Calculated properties

MgTe in #216, (110) face, slab thickness = 9.2 Å by GGA-PBE => IP 5.86 eV
alpha-Si$_3$N$_4$, nitrogen-site oxygen (ON) (site 4 of 4), substitution level 1/16 by GGA-PBE => calculated largest spacing between adjacent energy levels near the Fermi level 4.391 eV, calculated E$_{gap}$ (HOMO-LUMO) 0.000 eV [measured: undoped Si3N4 (P31c): optical gap 5.6 eV (powder, diffuse reflectance edge)]
GeSiO4 in P-421m, Sn substituting for Ge, 1 in 4 by optB88-vdW => calculated largest spacing between adjacent energy levels near the Fermi level 2.787 eV, calculated E$_{gap}$ (HOMO-LUMO) 2.787 eV
HfWO5 in Pmm2, N substituting for O (site 3 of 6), 5% N by SCAN => net magnetic moment of the simulation cell (spin only) 1 μB, largest atomic spin magnetic moment 0.162 μB
H-LaBO$_3$ in #11, (010) face, slab thickness = 5.1 Å by GGA-PBE => IP 6.51 eV
GaInO$_3$ in #161 by GGA-PBE => harmonic mean of the directional hole effective masses 1.579 m₀, highest Γ-point phonon frequency of the simulation cell 603.5 cm⁻¹, energy relative to the composition-weighted average of In$_2$O$_3$ and Ga$_2$O$_3$ in their R$\bar{3}$c forms 23.30 meV/atom
SnGe in #166, (0001) face, H-terminated 7.2 Å slab by r²SCAN => calculated direct band gap 0.244 eV
PbAu$_2$P$_2$ in #63 by GGA-PBEsol => cell volume per atom 20.6 Å³/atom [measured: volume 20.64 Å³/atom (diffraction)]
ZrHfC$_2$ in #187, (11$\bar{2}$0) face, slab thickness = 6.7 Å by PW91 => density of states within about 0.2 eV of the Fermi energy 0.574 states/eV per atom
SnTiSe$_4$ in #12, free-standing 2D crystal, layer number N = 1 by LDA => work function Φ 5.99 eV
Mn$_6$YSi$_4$Ge$_2$ in #191 by MACE-MPA-0 (machine-learned potential) => B$_0$ 119 GPa
AlGaP$_2$, (11$\bar{2}$0) thin film, thickness ≈ 8 Å, indexed as {110} in the underlying cubic cell, N substituted for the outermost P by GGA-PBE => IP 4.90 eV
TiSiC$_2$ in #156, silicon-site indium (InSi) (site 3 of 3), 16.7% In-doped by optB88-vdW (remark: doubtful) => net magnetic moment of the simulation cell (spin only) 0.306 μB, largest atomic spin magnetic moment 0.195 μB
AlInN$_2$ in #8, neutral nitrogen vacancy (VN) (site 1 of 6), 36-atom cell, μ$_i$ = μ$_i$(pure element) by MACE-MPA-0 (machine-learned potential) => formation energy E$_f$ 1.35 eV
alpha-Ti$_2$O$_3$ by GGA-PBE => cell volume per atom 10.5 Å³/atom [measured: volume 10.53 Å³/atom (diffraction)]
ilmenite-type MgGeO$_3$ in #148, (0001) face, slab thickness = 18.3 Å by GGA-PBEsol => surface energy per unit area 1.04 J m-2
Ga4C3 in R-3m, (11-20) surface, 8.4 Å film by GGA-PBE => CBM depth below vacuum 4.02 eV
Sn$_3$Zr$_2$S$_5$Se$_5$ in #156 by PET-OMat-S+D3(BJ) (machine-learned potential) => B$_0$ 36 GPa
Mo$_4$Se$_5$STe$_2$, free-standing 2D crystal by LDA => E$_{form}$ -0.61 eV per atom
Al$_2$NAs in #156 by SCAN => cell volume per atom 15.9 Å³/atom
Al$_3$MgB$_8$ in #191 by LDA => E$_{form}$ -0.13 eV per atom
zincblende SiGe, (110) face, H-terminated 5.9 Å slab by HSE06@PBE => calculated bandgap 2.17 eV [measured: Si0.5Ge0.5 (alloy, amorphous): optical gap 1.45 eV (film, hydrogenated a-Si,Ge:H, about 50 at.% Ge, glow discharge, Tauc plot)]
TiZrO$_4$ in #26, (110) face, slab thickness = 10.7 Å by GGA-PBE => IP 7.32 eV
Heusler GaMnCo$_2$ in #225, (110) face, slab thickness = 8.1 Å by GGA-PBE => calculated bandgap 0.00 eV [measured: bulk GaMnCo2 (L2_1 full Heusler, Fm-3m): band gap 0 eV (metallic, no gap)]